[r²SCAN+rVV10] AgBeCl3 (space group No. 14): atomic volume = 22.2 Å3/atom
[r²SCAN+U] SrCu3O4 (space group No. 223): atomic volume = 11.4 Å3/atom
[r²SCAN+U] SrLa2Mn2O7 (space group No. 139): atomic volume = 13.0 Å3/atom
[r2SCAN] CaPd8Ga4 (space group I4/mmm): atomic volume = 15.8 Å3/atom
[r2SCAN] BaScSi (space group No. 129): atomic volume = 29.3 Å3/atom
[r2SCAN] Ca6Mg3Al (space group No. 11): atomic volume = 32.1 Å3/atom
[r2SCAN] Y2Pt5Au (space group No. 55): atomic volume = 17.5 Å3/atom
[r²SCAN+rVV10] Sb4(P2Se6)3 (space group No. 14): atomic volume = 26.8 Å3/atom
[r²SCAN+rVV10] Sr4P3 (space group I-43d): atomic volume = 28.0 Å3/atom
[r2SCAN] Na3CrV2S6 (space group No. 12): atomic volume = 18.1 Å3/atom
[r²SCAN+rVV10] C13H7ClN2O2 (space group P-1): atomic volume = 10.4 Å3/atom
[r2SCAN] Au4SnGe2 (space group No. 12): atomic volume = 20.7 Å3/atom
[r2SCAN] Mg2AuGa2 (space group No. 12): atomic volume = 19.0 Å3/atom
[r2SCAN] ZrTa3Nb4 (space group P4/mmm): atomic volume = 18.6 Å3/atom
[r2SCAN] VMoGaC (space group No. 186): atomic volume = 12.5 Å3/atom
[r2SCAN] Yb2NCl3 (space group P-1): atomic volume = 22.8 Å3/atom
[r²SCAN+U+rVV10] Rb4CrBr6 (space group No. 128): atomic volume = 33.9 Å3/atom
[r²SCAN+U] Ni2MnF6 (space group P-31m): atomic volume = 11.7 Å3/atom
[r2SCAN] Ca2Ni3PtSi4 (space group P-4m2): atomic volume = 15.4 Å3/atom
[r2SCAN] Li2AuCd2 (space group No. 12): atomic volume = 17.7 Å3/atom
[r2SCAN] tetragonal KN3 (space group I4/mcm): atomic volume = 16.3 Å3/atom [expt.: volume = 16.62 Å³/atom (diffraction)]
[r2SCAN] Mo2MnGaN (space group No. 123): atomic volume = 13.1 Å3/atom
[r2SCAN] YPdBC (space group No. 129): atomic volume = 13.6 Å3/atom
[r²SCAN+rVV10] C2H10Br2N4OS2 (space group P2/c): atomic volume = 12.2 Å3/atom [expt.: volume = 12.67 Å³/atom (130 K, diffraction)]